With PET-OMat-S (machine-learned potential), we obtain for ScAlGa2N4 (Pm) (remark: without LO-TO splitting) a highest-frequency Γ mode without LO–TO splitting of 686 cm-1.

Calculations on cubic BaTiO3 (Pm-3m) (-1.6% biaxial strain in the (001) plane) with PET-MAD-S 1.6 (machine-learned potential) (remark: without LO-TO splitting) yield a highest-frequency Γ mode without LO–TO splitting of 478 cm-1. Measurements on unstrained BaTiO3 (tetragonal perovskite, P4mm) find a highest zone-centre phonon of 520 cm⁻¹ (powder, 300 K, Raman spectroscopy).

Calculations on NdTe (Fm-3m) with PBE (remark: without LO-TO splitting) yield a highest-frequency Γ mode without LO–TO splitting of 136 cm-1.

With MACE-MPA-0 (machine-learned potential), we obtain for CdO (F-43m) (-1% biaxial strain in the (110) plane) (remark: without LO-TO splitting) a highest-frequency Γ mode without LO–TO splitting of 320 cm-1. When unstrained CdO (rocksalt, Fm-3m) is measured, the highest zone-centre phonon is 262 cm⁻¹ (infrared measurements).

Calculations on ScInO3 (R3c) (at 6 GPa) with PBEsol (remark: without LO-TO splitting) yield a highest-frequency Γ mode without LO–TO splitting of 653 cm-1.

With PBEsol, we obtain for h-BN-type MgO (under biaxial strain of -2.4% in the (11-20) plane) (remark: without LO-TO splitting) a highest-frequency Γ mode without LO–TO splitting of 584 cm-1. Experiment gives unstrained MgO (rocksalt, Fm-3m) a highest zone-centre phonon of 401 cm⁻¹ (powder, IR absorption).

With r2SCAN, we obtain for GaSb3N4 (P-43m) (remark: without LO-TO splitting) a highest-frequency Γ mode without LO–TO splitting of 458 cm-1.

Calculations on Al2O3 (R3m) (under biaxial strain of +0.75% in the (0001) plane) with SevenNet-l3i5 (machine-learned potential) (remark: without LO-TO splitting) yield a highest-frequency Γ mode without LO–TO splitting of 785 cm-1. In the lab, unstrained Al2O3 (corundum, R-3c) shows a highest zone-centre phonon of 751 cm⁻¹ (ceramic, Raman backscattering).

Calculations on Al3As2Sb (P3m1) with PET-MAD-S 1.6 (machine-learned potential) (remark: without LO-TO splitting) yield a highest-frequency Γ mode without LO–TO splitting of 368 cm-1.

Calculations on marcasite FeTe2 with PBEsol (remark: without LO-TO splitting) yield a highest-frequency Γ mode without LO–TO splitting of 278 cm-1.

Calculations on 4H-Ge (P63/mmc) (+1.12% shear strain between [1-100] and [0001]) with LDA (remark: without LO-TO splitting) yield a highest-frequency Γ mode without LO–TO splitting of 297 cm-1. In experiments on unstrained Ge (diamond, Fd-3m), the highest zone-centre phonon is 300.7 cm⁻¹ (single crystal, 298 K, Raman scattering).

With PBEsol, we obtain for TiTaC2 (Pmmn) (remark: without LO-TO splitting) a highest-frequency Γ mode without LO–TO splitting of 672 cm-1.